Simulation summary

r²SCAN run on Hf₃Ti₆CN₂ (C2/m, No. 12) finished: volume = 15.1 Å³ per atom
HSEsol run on KLa₂NbO₆ (potassium lanthanum niobium oxide) (C2/m, No. 12) finished: volume = 15.3 Å³ per atom
PET-OMat-S (machine-learned potential) run on Zr2O (Pnnm) finished: volume = 16.0 Å³ per atom
WC run on ordered Mg₀.₇₅Hg₀.₂₅Te (P4̄3m, No. 215) finished: volume = 33.8 Å³ per atom
r²SCAN run on CdHg₆Se₅Te₂ (R3m, No. 160) finished: volume = 31.1 Å³ per atom
MS-PBEl run on LaRu2GeP (I4mm) finished: volume = 17.7 Å³ per atom
vdW-DF2 run on Rb₂HgSnTe₄ (rubidium mercury tin telluride) (I4̄2m, No. 121) finished: volume = 51.0 Å³ per atom
r2SCAN+SOC run on BaSr₂Zn₃O₆ (barium strontium zinc oxide) (C2, No. 5), at 1.5 GPa finished: volume = 15.5 Å³ per atom
LDA run on C49 zirconium disilicide finished: volume = 16.0 Å³ per atom [measured: volume = 16.71 Å³/atom (diffraction)]
r²SCAN run on GaAl₃N₃As (R3m, No. 160) finished: volume = 13.1 Å³ per atom
r²SCAN run on LuMo₅ intermetallic (P4/mmm, No. 123), uniaxially strained by +1% along [100] finished: volume = 17.0 Å³ per atom
r2SCAN+rVV10 run on Pb₂VO₄ (lead vanadium oxide) (I4/mmm, No. 139) finished: volume = 13.4 Å³ per atom
SCAN+rVV10 run on beta-CsSiH₃ finished: volume = 20.3 Å³ per atom
r²SCAN run on Sr3CaO4 (Pm-3m) finished: volume = 16.4 Å³ per atom
Stillinger-Weber (force field) run on Cd₂ZnSeSTe (C2, No. 5) finished: volume = 26.9 Å³ per atom
OFR2 run on NiLi₇ intermetallic (Fm3̄m, No. 225) finished: volume = 15.8 Å³ per atom
GGA-PBEsol run on CrIr₃ intermetallic (Pm3̄m, No. 221) finished: volume = 13.5 Å³ per atom
r²SCAN run on TaPd₃ intermetallic (P6₃/mmc, No. 194) finished: volume = 15.2 Å³ per atom [measured: TaPd3 (I4/mmm): volume = 15.01 Å³/atom (diffraction)]
r²SCAN run on LaTeF (P6̄m2, No. 187) finished: volume = 24.3 Å³ per atom
r²SCAN run on GaAlNAs (R3m) finished: volume = 16.3 Å³ per atom
GFN1-xTB (tight binding) run on Al₃BAs₄ (Pmm2, No. 25) finished: volume = 19.3 Å³ per atom
PET-OMat-S (machine-learned potential) run on V₂Os intermetallic (P3̄m1, No. 164) finished: volume = 13.6 Å³ per atom
GGA-PBEsol run on SrPdP (strontium palladium phosphide) (I4₁md, No. 109), uniaxially strained by -1.5% along [100] finished: volume = 20.9 Å³ per atom
vdW-DF3-opt1 run on SiTe2 (Ibam), -0.75% biaxial strain in the (001) plane finished: volume = 32.4 Å³ per atom
HSE06 run on Cd4Zn3S6Se (R3m) finished: volume = 23.5 Å³ per atom
SCAN run on PNO (I212121) finished: volume = 12.3 Å³ per atom
HSE06 run on BaCd₂AgSi (barium cadmium silver silicide) (I4mm, No. 107) finished: volume = 25.2 Å³ per atom
GGA-PBEsol run on ordered Mg₀.₂₅Cd₀.₅Zn₀.₂₅O (R3m, No. 160) finished: volume = 13.9 Å³ per atom
HSE06 run on KRbCdFCl₃ (Imm2, No. 44) finished: volume = 27.3 Å³ per atom
MACE-MPA-0 (machine-learned potential) run on ordered Cd₀.₅Hg₀.₂₅Zn₀.₂₅Se (I4̄, No. 82) finished: volume = 28.6 Å³ per atom
r2SCAN+rVV10 run on Nb₃Au intermetallic (Cmmm, No. 65) finished: volume = 17.8 Å³ per atom [measured: Nb3Au (Pm-3n): volume = 17.66 Å³/atom (diffraction)]
MACE-MPA-0 (machine-learned potential) run on CaH₄O₂BrCl (Cm, No. 8) (remark: doubtful) finished: volume = 18.6 Å³ per atom